First-principles data

GeSc2SeTe3 (Imm2) | r²SCAN+rVV10 (remark: doubtful: it includes the strain energy of another functional's geometry) | formation energy per atom: -1.02 eV per atom
TiCu (P-6m2) | LDA | formation energy per atom: 0.08 eV per atom [experimental value: TiCu (P4/nmm): formation enthalpy -22.25 kJ/mol (calorimetry)]
Cu2AuCl3 (P-3m1) | PBEsol | formation energy per atom: -0.15 eV per atom
EuCo3Al2 (P6/mmm) | PBE+U | formation energy per atom: -0.20 eV per atom
Sr2PbZrO6 (Fm-3m) | LDA | formation energy per atom: -2.84 eV per atom
LiTaS3 (R3c) | PBE | formation energy per atom: -0.98 eV per atom
Sn3Ge4Si3 (Cm) | BLYP (remark: doubtful: it includes the strain energy of another functional's geometry) | formation energy per atom: 0.14 eV per atom
ordered Ta0.75Nb0.25O2 (P2/m) | PBE | formation energy per atom: -2.59 eV per atom
Mg2Cd3Sn3O8 (C2) | PBE+D3 (remark: doubtful: it includes the strain energy of another functional's geometry) | formation energy per atom: -1.48 eV per atom
BaCa2F6 (P-3m1), P-3m1 order with 17% unlike pairs | PBEsol | formation energy per atom: -3.89 eV per atom
NiAgPt2 (P4/mmm) | PBE | formation energy per atom: 0.06 eV per atom
Mg3GaAlO6 (R3m) | PBE | formation energy per atom: -2.44 eV per atom